MgCl2 (space group Pa-3, cubic) by r2SCAN+rVV10 => bulk elastic modulus 57 GPa
RbScF4 (space group Cmcm, orthorhombic) by r2SCAN+rVV10 => bulk elastic modulus 46 GPa
TaMo3B2C2 (space group Amm2, orthorhombic) by r2SCAN => bulk elastic modulus 331 GPa
arsenopyrite FeAsS by r2SCAN => bulk elastic modulus 152 GPa [lab value: bulk modulus 123 GPa (powder, synchrotron X-ray diffraction in a diamond anvil cell to 28.2 GPa)]
HfGa4 (space group P4/nmm) by PBE => bulk elastic modulus 89 GPa
CdZnTe2 (space group I-42d) by r2SCAN => bulk elastic modulus 45 GPa
GdNiGa4 (space group Cmcm, orthorhombic) by r2SCAN+rVV10 => bulk elastic modulus 100 GPa
beta-LiGaO2 by r2SCAN => bulk elastic modulus 95 GPa
TmNi2B2C (space group I4/mmm, tetragonal) by PBE => bulk elastic modulus 190 GPa
LiMgPt2 (space group P4/mmm, tetragonal), spin-unpolarized by r2SCAN => bulk elastic modulus 126 GPa
Y3Mg3Al2Si (space group P-6, hexagonal) by r2SCAN => bulk elastic modulus 64 GPa
Ta2FePtSn2 (space group R3m, rhombohedral), spin-unpolarized by r2SCAN => bulk elastic modulus 180 GPa